Calculated properties

1. TiRuNiSi2 (#119): PET-OMat-S (machine-learned potential) volume 14.1 Å³ per atom
2. niobium carbide (#216), +1.5% uniaxial strain along [111]: DFT (PBE) volume 14.1 Å³ per atom [measured: unstrained NbC (Fm-3m): volume 11.16 Å³/atom (diffraction)]
3. InB5As6 (Cm): DFT (PBEsol) volume 15.6 Å³ per atom
4. tetragonal lanthanum oxychloride (#129): DFT (PBE) volume 19.9 Å³ per atom [measured: volume 19.46 Å³/atom (diffraction)]
5. Pt2Bi (P4/nmm), +0.5% biaxial strain in the (100) plane: DFT (PBE) volume 20.1 Å³ per atom
6. MnFePtNi (#47), -3% uniaxial strain along [100]: DFT (PBE) volume 13.1 Å³ per atom
7. CuGaCl4 (C2/m): PBE+D3(BJ) volume 21.1 Å³ per atom [measured: CuGaCl4 (P-42c): volume 24.90 Å³/atom (288 K, diffraction)]
8. NaAgAs (#194): PET-MAD-S 1.6 (machine-learned potential) volume 19.1 Å³ per atom
9. CrFeB8 (P2/m), -2.4% biaxial strain in the (001) plane: DFT (PBEsol) volume 6.9 Å³ per atom
10. La8N4S3Se3 (#6), -2.25% biaxial strain in the (001) plane: CHGNet 0.3.0 (machine-learned potential) volume 25.3 Å³ per atom
11. TaSi3C2Ge2 (#6): DFT (PBE) volume 14.6 Å³ per atom
12. TiMo (#65): DFT (PBE) volume 16.0 Å³ per atom
13. rhombohedral BiAlO3 (#161), -1% biaxial strain in the (0001) plane: DFT (PBE) volume 11.3 Å³ per atom
14. HgZn5Se3Te3 (#156): PET-OMAD-S+D3(BJ) (machine-learned potential) volume 25.2 Å³ per atom
15. HfS2 (Pa-3): optB88-vdW volume 20.4 Å³ per atom
16. AuZn (#166): MACE-MPA-0 (machine-learned potential) volume 16.7 Å³ per atom [measured: AuZn (Pm-3m): volume 16.23 Å³/atom (diffraction)]
17. HfSSe (#186): LDA+SOC volume 21.8 Å³ per atom
18. PdSeO4 (C2/c): SevenNet-l3i5 (machine-learned potential) volume 17.0 Å³ per atom
19. Gd3Pd20As6 (#225): PBE+U volume 17.2 Å³ per atom
20. YHf2Zr (Pmm2), +1.2% uniaxial strain along [001]: DFT (PBE) volume 24.7 Å³ per atom
21. GeSi6C (Pm), +2.4% uniaxial strain along [010]: MACE-MPA-0 (machine-learned potential) volume 18.1 Å³ per atom
22. CeYCo6B4 (#191), +3% biaxial strain in the (0001) plane: DFT (PBEsol) volume 10.9 Å³ per atom
23. TaSiGeC (#160): PW91 volume 17.0 Å³ per atom
24. LaAl4 (I4/mmm): DFT-LDA volume 20.3 Å³ per atom
25. AgMnO2 (#63), +3% biaxial strain in the (001) plane: DFT (PBEsol) volume 12.7 Å³ per atom
26. SrPbBr4 (#129), at 4 GPa: PET-MAD-S 1.6+D3(BJ) (machine-learned potential) volume 27.9 Å³ per atom
27. Zn2InAl3O8 (#8): MACE-MPA-0 (machine-learned potential) volume 11.6 Å³ per atom
28. CaSrTi2O6 (Amm2), -3% biaxial strain in the (001) plane: r²SCAN+D3(BJ)-ATM volume 11.2 Å³ per atom
29. L10 PtNi (P4/mmm), at 4 GPa: MEAM (force field) volume 12.8 Å³ per atom
30. Si2C3 (#160), at 3 GPa: r²SCAN+rVV10 volume 9.3 Å³ per atom
31. BeAl (#187): revPBE volume 13.0 Å³ per atom
32. tin dioxide (#180): PET-OMAD-S+D3(BJ) (machine-learned potential) volume 22.1 Å³ per atom [measured: SnO2 (P42/mnm): volume 11.91 Å³/atom (diffraction)]